Formula & Symmetry & System & lab value & Theory & Remark & Result \\
\hline
Ga2PAs & P3m1 & - & GaP0.5As0.5 (alloy, F-43m): smallest direct gap 2.04 eV (polycrystal, 1e+17 carriers per cm³, 300 K, electroreflectance) & r²SCAN & - & computed minimum direct band gap 1.294 eV \\
YSc2N3 & P4/mmm & +0.75% biaxial strain in the (100) plane & - & SCAN & - & computed VBM–CBM gap 0.29 eV \\
ordered InP$_{0.8}$As$_{0.2}$ & No. 82 & - & - & r²SCAN & without LO-TO splitting & top zone-centre optical mode 338 1/cm \\
NbWGe$_{2}$Si$_{2}$ & No. 38 & - & - & GGA-PBEsol & - & density of electronic states g(E) within roughly 0.2 eV on either side of the Fermi level 0.269 states/eV per atom \\
ordered AlP$_{0.5}$As$_{0.5}$ & No. 6 & - & - & GGA-PBEsol & - & V/N 21.6 Å³/atom \\
GeSi2O6 & C2 & -0.8% uniaxial strain along [001] & - & GGA-PBEsol & - & d$_{max}$ from Si to its first coordination shell 1.641 angstrom; avg. transverse strain ε$_{T}$ 0.188 % \\
BaCdPF & No. 129 & (001) biaxial strain, ε = +3% & - & GGA-PBE & - & total energy per atom referenced to zero strain 10.59 meV per atom; half-trace of the in-plane stress tensor (compression negative) 2.426 GPa \\
Hf$_{2}$Ag intermetallic & No. 139 & (001) biaxial strain, ε = -1.5% & - & CHGNet 0.3.0 (machine-learned potential) & doubtful: it relaxed to a cell whose proportions differ from the given one's by over 8% & frequency of the lowest Γ-point optical mode (negative values denote imaginary frequencies) 69.85 1/cm \\
LiInTaP3 & Ama2 & - & - & GGA-PBEsol & - & formation energy from the elements -0.17 eV per atom \\
zinc-blende InP & F-43m & +2% biaxial strain in the (001) plane & unstrained InP (sphalerite, F-43m): band gap 1.35 eV (at Γ) & PBE0@PBE & - & computed VBM–CBM gap 1.77 eV \\
yttrium gallium aluminum nitride (YGaAl$_{4}$N$_{6}$) & No. 8 & in the ScGaAl$_{4}$N$_{6}$ lattice & - & GGA-PBE & doubtful & directionally averaged hole effective mass (harmonic mean) 2.540 m_e \\
silver aluminum disulfide & No. 156 & ε = +2% along [1-100], all other strain components zero & unstrained AgAlS2 (chalcopyrite, I-42d): band gap 3.13 eV & PBE0@PBE & - & computed minimum direct band gap 3.673 eV \\
Zn5S2SeTe2 & C2221 & - & - & HSE06@PBE & - & computed VBM–CBM gap 1.80 eV \\
PdNi$_{2}$ intermetallic & No. 71 & (010) biaxial strain, ε = -2% & - & SevenNet-l3i5 (machine-learned potential) & - & V/N 12.4 Å³/atom \\
rubidium vanadium chloride (RbVCl$_{3}$) & No. 194 & - & ordered moment 2.31 μB (for V, extrapolated to 0 K, by neutron scattering) & LDA & - & largest local spin magnetic moment μ$_{spin}$ 2.049 Bohr magnetons \\
vanadium zirconium silicide (V$_{2}$ZrSi$_{2}$) & No. 139 & - & - & r²SCAN & - & density of electronic states g(E) within roughly 0.2 eV on either side of the Fermi level 0.467 states/eV per atom \\
InGa$_{3}$Se$_{3}$S & No. 156 & (0001) biaxial strain, ε = +1% & - & LDA & - & directionally averaged hole effective mass (harmonic mean) 0.174 m_e \\
Fe$_{2}$Pd$_{3}$ intermetallic & No. 139 & in the Fe$_{2}$Co$_{3}$ lattice & - & GGA-PBEsol & - & density of electronic states g(E) within roughly 0.2 eV on either side of the Fermi level 0.952 states/eV per atom; spin polarization around the Fermi energy -71.71 %; largest local spin magnetic moment μ$_{spin}$ 2.919 Bohr magnetons \\
In3Ga2P5 & I-4m2 & -2.4% uniaxial strain along [100] & - & LDA & - & directionally averaged hole effective mass (harmonic mean) 0.164 m_e; total energy per atom referenced to zero strain 4.566 meV per atom; longitudinal stress in uniaxial tension (+) or compression (−) -2.684 GPa \\
MoSSe & P63mc & +2.4% biaxial strain in the (0001) plane & - & MACE-MPA-0+D3(BJ) (machine-learned potential) & - & total energy per atom referenced to zero strain 17.77 meV per atom; half-trace of the in-plane stress tensor (compression negative) 5.928 GPa \\
TiSeTe & - & nanosheet, uniaxial strain of +2% parallel to the shortest primitive vector & - & rSCAN & - & density of electronic states g(E) within roughly 0.2 eV on either side of the Fermi level 0.341 states/eV per atom \\
Fe$_{2}$Co$_{3}$Ag$_{3}$ intermetallic & No. 99 & uniaxially strained by -0.75% along [001] & - & GGA-PBE & - & density of electronic states g(E) within roughly 0.2 eV on either side of the Fermi level 0.760 states/eV per atom; largest local spin magnetic moment μ$_{spin}$ 2.868 Bohr magnetons \\
sodium manganese iron oxide (NaMn$_{3}$Fe$_{2}$O$_{8}$) & No. 160 & under 3 GPa & - & GGA-PBE & - & net magnetic moment μ 0.86 μB/atom \\
tantalum molybdenum carbide (TaMoC$_{2}$) & No. 123 & - & - & SevenNet-0 (machine-learned potential) & - & formation energy from the elements -0.26 eV per atom \\